Calculated properties

| Compound | Symmetry | System | observed | Functional | Remark | Result |
|---|---|---|---|---|---|---|
| (010) Cu2PdSn surface | P21/m, monoclinic | 4.4 Å film | - | r2SCAN meta-GGA | - | DOS within ~0.2 eV of EF 0.486 states/eV per atom |
| Hf2TiC3 | P-3m1, trigonal | neutral N at an interstitial site, 24-atom cell | - | r2SCAN meta-GGA | - | maximum change in position of a host atom 0.201 Å |
| HfWO4 | P4/mmm, tetragonal | - | - | DFT-LDA | - | DOS within ~0.4 eV of EF 0.609 states/eV per atom |
| RbKS3 | Cmc21 | (100) surface, 11.0 Å film | - | r2SCAN meta-GGA | - | valence band maximum below the vacuum level 4.8 eV |
| strontianite (SrCO3) | Pnma | (001) surface, 8.5 Å film | - | PBE+D3 | doubtful: it includes the strain energy of another functional's geometry | surface energy γ 0.9 J/m2 |
| (100) CuV2O6 surface | P-1, triclinic | 6.9 Å film | - | DFT (PBEsol) | - | electron affinity χ 6.3 eV |
| ordered InTe0.5Se0.5 | P63mc, hexagonal | freestanding sheet, 1 layer | - | PBEsol+D3 | doubtful | electron affinity χ 4.0 eV |
| (11-20) hexagonal WSi2 surface | - | 5.3 Å film | WSi2 (I4/mmm): work function 4.62 eV | DFT (PBEsol) | - | work function Φ 4.7 eV |
| LaNiBN | P4/nmm | Zn substituting for Ni, 1 in 8 | - | PET-OMat-S (machine-learned potential) | - | substitution energy 0.9 eV |
| 2H-SnS2 | - | freestanding sheet, 3 layers | - | PET-OMat-S+D3(BJ) (machine-learned potential) | - | energy of cleavage 0.3 J/m2 |
| Mg3NiF8 | P2/m, monoclinic | - | - | WC | - | largest local spin magnetic moment μ_spin 1.711 Bohr magnetons |
| CsCl-type BeCo | - | - | - | DFT (PBE) | - | DOS within ~0.4 eV of EF 0.921 states/eV per atom; degree of spin polarisation around EF -38.48 %; largest local spin magnetic moment μ_spin 0.367 Bohr magnetons |
| (11-20) Al2NP surface | P3m1, trigonal | 8.7 Å film | - | revPBE+D3(BJ) | doubtful: it includes the strain energy of another functional's geometry | surface energy γ 0.8 J/m2 |
| (10-10) wurtzite CdTe surface | P63mc, hexagonal | 11.9 Å film | CdTe (F-43m): ionisation energy 5.8 eV | HSE06@PBE | - | valence band maximum below the vacuum level 5.7 eV |
| Zn12SeSTe10 | P1, triclinic | - | - | DFT (PBE) | - | electron effective mass m* 0.09 mₑ |
| spinel MgCo2O4 | - | neutral vacancy on the Co sublattice, 28-atom cell, from the pure elements | - | r2SCAN meta-GGA | doubtful | E_form 4.8 eV |
| (111) Mo surface | - | 10.0 Å film | - | DFT (PBE) | - | mean distance to the closest neighbouring atom 2.589 Å; z_max − z_min of the slab's atomic positions 8.598 Å; smallest interatomic separation 2.467 Å |
| WMoTe4 | P-6m2 | neutral Te vacancy (next to 3 W), 24-atom cell | - | DFT-LDA | - | theoretical gap between the highest occupied and lowest unoccupied levels 0.149 eV |
| LaRu2Si2 | I4/mmm, tetragonal | Au at the Ru position, 1 in 10 | - | DFT (PBE) | - | DOS within ~0.4 eV of EF 0.475 states/eV per atom |
| 4H-PbI2 | - | - | PbI2 (P63mc): band gap 2.44 eV (nanostructure, 27 nm, band-edge photoluminescence peak wavelength) | r2SCAN+rVV10 | - | theoretical direct gap Eg,dir 2.593 eV |
| ordered In0.25Ga0.75Se0.75S0.25 | P3m1, trigonal | - | - | PET-MAD-S 1.6+D3(BJ) (machine-learned potential) | - | VRH shear modulus G 19.40 GPa; polycrystalline Young's modulus (Hill) 48.76 GPa; elastic tensor component C11 93.02 GPa; elastic tensor component C12 26.74 GPa; elastic tensor component C13 10.46 GPa; elastic tensor component C33 44.55 GPa |
| MoAl2 | P4/mmm | neutral Mo vacancy, under +0.75% of biaxial strain in the (001) plane, 48-atom cell, Mo-rich | - | DFT (PBE) | - | E_form 1.8 eV |
| Au3Li | Pm-3m, cubic | Pd at the Li position, 25% Pd | - | DFT (PBEsol) | - | DOS within ~0.4 eV of EF 0.282 states/eV per atom |
| Hf2ZrMoPb2 | C2/m, monoclinic | neutral Zr on the Pb site, 36-atom cell | - | DFT (PBEsol) | - | mean outward relaxation of the nearest neighbours around the defect 0.005 Å; maximum change in position of a host atom 0.239 Å |